Crystal & Space group & experiment & Theory & Volume [Å³/atom] \\
\hline
monoclinic Sr$_3$PtZn$_3$ & C2/m & - & DFT (r2SCAN) & 27.2 \\
monoclinic NaMn$_5$Cl$_{12}$ & C2/m & - & r²SCAN+U+rVV10 & 22.9 \\
tetragonal MnAl$_2$ & I4$_1$/amd & - & DFT (r2SCAN) & 14.1 \\
Ti4NbRu5 & P4/mmm & - & DFT (r2SCAN) & 14.7 \\
tetragonal Ca$_8$P$_5$Cl & I$\bar{4}$ & - & DFT (r2SCAN) & 23.9 \\
monoclinic Mg$_3$FeSi$_2$O$_8$ & P2$_1$/c & - & r²SCAN+U & 10.5 \\
ScCuAuZn & F-43m & - & DFT (r2SCAN) & 16.0 \\
orthorhombic Hf$_2$ZrCo & Cmcm & - & DFT (r2SCAN) & 19.5 \\
monoclinic TlHgInI$_2$ & P2$_1$/m & - & r²SCAN+rVV10 & 35.2 \\
hexagonal Ba$_2$PdAuSb$_2$ & P$\bar{6}$m2 & - & r²SCAN+rVV10 & 30.2 \\
monoclinic Mg$_{17}$Al$_{11}$Sn & Cm & - & DFT (r2SCAN) & 20.1 \\
orthorhombic LaGd$_3$V$_4$O$_{16}$ & C222 & - & DFT (r2SCAN) & 14.1 \\
monoclinic Na$_4$ZnMnO$_6$ & C2 & - & r²SCAN+U & 10.8 \\
InGa2Sn3 & Pn-3m & - & DFT (r2SCAN) & 26.4 \\
orthorhombic Ba$_4$Pd$_3$Ge & Pmm2 & - & DFT (r2SCAN) & 31.8 \\
monoclinic CaCF & C2/m & - & DFT (r2SCAN) & 14.5 \\
rhombohedral Ta$_{12}$Cr & R$\bar{3}$m & - & DFT (r2SCAN) & 18.1 \\
Er2GeCl2 & P-3m1 & - & r²SCAN+rVV10 & 25.3 \\
orthorhombic RhPd$_2$Sn$_2$ & Cmc2$_1$ & - & DFT (r2SCAN) & 17.2 \\
TlCu2O4 & C2/c & - & DFT (r2SCAN) & 10.9 \\
monoclinic C$_8$H$_8$Br$_2$O$_2$ & P2$_1$/c & volume 12.14 Å³/atom (298 K, diffraction) & r²SCAN+rVV10 & 11.4 \\
PbCu3V2O8Cl2 & Ibam & volume 14.53 Å³/atom (diffraction) & DFT (r2SCAN) & 14.4 \\
rhombohedral AcMgGeCl & R$\bar{3}$m & - & r²SCAN+rVV10 & 27.6 \\
CuInSe2 & I-42m & CuInSe2 (I-42d): volume 24.26 Å³/atom (diffraction) & r²SCAN+rVV10 & 25.6 \\
rhombohedral Na$_4$PuHf$_3$S$_8$ & R$\bar{3}$m & - & DFT (r2SCAN) & 20.4 \\
trigonal KAm$_2$Br$_6$ & P$\bar{3}$1m & - & r²SCAN+rVV10 & 37.3 \\
AuGaSn3 & C2/c & - & DFT (r2SCAN) & 24.1 \\
monoclinic K$_2$ZrSnSe$_4$ & P2/m & - & r²SCAN+rVV10 & 27.8 \\
rhombohedral Zr$_2$Ni$_{14}$Si$_3$ & R$\bar{3}$m & - & DFT (r2SCAN) & 11.7 \\
I6Rb2U & P2_1/c & - & r²SCAN+U & 47.9 \\
Fe2P5O15 & Pc & - & r²SCAN+U & 12.3 \\
TaSn2 & I4/mcm & TaSn2 (Fddd): volume 22.04 Å³/atom (diffraction) & DFT (r2SCAN) & 22.3 \\